DFT results

Formula, Symmetry, System, Theory, Remark, Result, observed
GePb, "F-43m, #216", "neutral Ge-on-Pb antisite, 32-atom supercell, Pb-rich conditions", PET-OMat-S (machine-learned potential), -, formation energy E_f -0.72 eV, -
O3Pb2Sn, "P21/m, #11", -, HSE06@PBE, -, computed direct band gap 2.571 eV, -
wurtzite cadmium monosulfide(10-10) surface, "P63mc, #186", t_film = 14.5 Å, PBE0@PBE, -, electron affinity 4.11 eV, CdS (P63mc): electron affinity 4.5 eV
ZnSiAsBi, R3m, "Sn substituting for As, 1 in 7", PBEsol, -, length of lattice vector a 4.183 Å; lattice constant c 20.61 Å; mean dopant–neighbour distance over the 4 closest atoms 2.567 Å; ΔV/V (per-atom volumes) 1.591 %, -
YVO4, I41/amd, "(110) surface, 5.0 Å film", PBEsol, -, mean nearest-neighbour (NN) spacing 1.797 Å; film thickness t from the outermost nuclear positions 4.495 Å; closest atom–atom distance 1.689 Å, -
MoS2Se2Ta, "Pm, #6", -, PBE+D3(BJ), -, electronic DOS in a window of about ±0.2 eV centered on the Fermi energy 0.536 states/eV per atom, -
Co2Ge2Y, "I4/mmm, #139", "substitutional Pd impurity at the Co site, 1/10 substitution", PBEsol, -, electronic DOS in a window of about ±0.4 eV centered on the Fermi energy 0.740 states/eV per atom, -
BiSbSe2Te, "R3m, #160", "freestanding sheet, 1-layer-thick film", PBE+D3(BJ), -, cleavage energy Ecl 0.43 J/m2, -
cubic Laves phase MgZn2, -, -, PBEsol, -, length of lattice vector a 7.250 Å, -
tungsten(IV) sulfide, "P63/mmc, #194", -, PBEsol, -, computed largest energy gap near the Fermi level 0.834 eV; computed ε(lowest unoccupied) − ε(highest occupied) 0.834 eV, "band gap 1.4 eV (layered van der Waals crystal, 300 K, ionic liquid-gated ambipolar transistor transfer curves)"
platinum, "Fm-3m, #225", -, PBEsol, -, atomic volume 15.0 Å3/atom, volume 15.08 Å³/atom (diffraction)
MoN2Ti, "P3m1, #156", "neutral vacant N site (site 2 of 4), calculated in a cell of 32 atoms", r2SCAN, -, average outward movement of the atoms coordinating the defect site 0.013 Å; displacement d_max of the most displaced host atom 0.051 Å, -
In4AlAsP4, Cm, "neutral Li interstitial, 30-atom cell, from the pure elements", SCAN, doubtful: it includes the strain energy of another functional's geometry, formation energy E_f 0.23 eV, -
ordered Sc0.375In0.125Ga0.5N, "P1, #1", -, PET-MAD-S 1.6 (machine-learned potential), -, Voigt–Reuss–Hill shear modulus 64.57 GPa; Hill-averaged Young's modulus 170.3 GPa; maximum zone-centre phonon frequency ω_max of the modelled cell 663.9 cm^-1; enthalpy of mixing ΔH_mix from the Cm end members InGaN2 and ScGaN2 13.06 meV per atom; isotropic Poisson ratio (VRH) 0.319; vL (polycrystal) 6.879 km/s, -
ordered AlP0.5As0.5(11-20) surface, "R3m, #160", t_film = 6.0 Å, PBE+D3, doubtful: it includes the strain energy of another functional's geometry, γ_surf 1.06 J/m2, -
Ge3N4, -, "(0001) film, about 8 Å thick, with P for the outermost N", LDA, -, electron affinity 5.08 eV, -
Al3CoCuNi, "C2, #5", "substitutional Pt impurity at the Ni site, 1/4 substitution", PBEsol, -, electronic DOS in a window of about ±0.4 eV centered on the Fermi energy 0.417 states/eV per atom, -
KAlTe2, I4/mcm, "(101) surface, 10.7 Å film", LDA, doubtful: it includes the strain energy of another functional's geometry, γ_surf 0.47 J/m2, -
rock-salt magnesium monosulfide(001) surface, -, t_film = 7.8 Å, PBE, -, electron affinity 2.76 eV, -
Fe3Ni2(110) surface, "C2/m, #12", t_film = 11.2 Å, MACE-MPA-0 (machine-learned potential), -, γ_surf 2.38 J/m2, -
Ni2Pd3PtSi3(010) surface, "Amm2, #38", t_film = 15.8 Å, PBEsol, -, E_vac − EF 4.78 eV, -
CoHfNiSi2(100) surface, "I-4m2, #119", t_film = 3.7 Å, PBE, -, mean nearest-neighbour (NN) spacing 2.258 Å; film thickness t from the outermost nuclear positions 3.043 Å; closest atom–atom distance 2.208 Å, -
ordered Hf0.5Zr0.5Se0.5S2.5, "Pm, #6", "freestanding sheet, 2-layer", rev-vdW-DF2, doubtful, electron affinity 5.08 eV, -
Cu3Au-type Ir3V, -, -, rev-vdW-DF2, doubtful: it includes the strain energy of another functional's geometry, ΔEf -0.48 eV atom⁻¹, -